Computed values

Compound & Symmetry & Theory & Refractive index in HSE06 & Birefringence in HSE06 & experimental value \\
\hline
barium zinc nitride (Ba₂ZnN₂) & No. 139 & HSE06, on the structure from B3LYP, of the electrons alone, at long wavelengths & 2.358 & 0.463 & - \\
ilmenite-type ZnSnO₃ & - & HSE06, on the structure from r2SCANh, of the electrons alone, at long wavelengths & 1.991 & 0.071 & - \\
CsSbTeO₆ & No. 74 & HSE06, on the structure from r2SCANh, of the electrons alone, at long wavelengths & 1.850 & 0.005 & - \\
NaMg3(HAsO4)2(AsO4) & C2/c & HSE06, on the structure from r2SCANh, of the electrons alone, at long wavelengths & 1.654 & 0.054 & - \\
bismuth titanium oxide (Bi₁₂TiO₂₀) & No. 197 & HSE06, on the structure from r2SCANh, of the electrons alone, at long wavelengths & 2.314 & 0.000 & refractive index = 2.563 (at 633 nm) \\
calcium vanadium oxide (Ca₂V₃O₈) & No. 12 & HSE06, on the structure from r2SCAN+U, of the electrons alone, at long wavelengths & 2.082 & 0.389 & - \\
copper tantalum oxide (CuTaO₃) & No. 167 & HSE06, on the structure from r2SCANh, of the electrons alone, at long wavelengths & 2.450 & 0.020 & - \\
Bi₄Ge₃O₁₂ & No. 220 & HSE06, on the structure from r2SCANh, of the electrons alone, at long wavelengths & 1.989 & 0.000 & refractive index = 2.15 (quoted scintillator value) \\
SbSiTe₃ & No. 148 & HSE06, on the structure from r2SCAN, of the electrons alone, at long wavelengths & 3.629 & 1.271 & - \\
LiCdBO₃ & No. 2 & HSE06, on the structure from r2SCANh, of the electrons alone, at long wavelengths & 1.727 & 0.088 & - \\
CrSnAsO₆ & No. 163 & HSE06, on the structure from r2SCAN+U, of the electrons alone, at long wavelengths & 2.091 & 0.127 & - \\
bismuth nickel oxide (Bi₂NiO₆) & No. 136 & HSE06, on the structure from r2SCAN+U, of the electrons alone, at long wavelengths & 2.485 & 0.074 & - \\
Ag₂GeO₃ & No. 19 & HSE06, on the structure from r2SCAN, of the electrons alone, at long wavelengths & 2.080 & 0.029 & - \\
BaCo₂(PO₄)₂ & No. 147 & HSE06, on the structure from r2SCAN+U, of the electrons alone, at long wavelengths & 1.612 & 0.004 & - \\
AgIn3Sb2Te2 & P-4m2 & HSE06, on the structure from HSEsol, of the electrons alone, at long wavelengths & 3.302 & 0.058 & - \\
ordered In₀.₂₅Al₀.₇₅Te & No. 186 & HSE06, on the structure from HSEsol, of the electrons alone, at long wavelengths & 2.673 & 0.355 & - \\
Al₂CS & No. 122 & HSE06, on the structure from r2SCAN, of the electrons alone, at long wavelengths & 2.423 & 0.060 & - \\
ZnAlPSe & R3m & HSE06, on the structure from HSEsol, of the electrons alone, at long wavelengths & 2.572 & 0.028 & - \\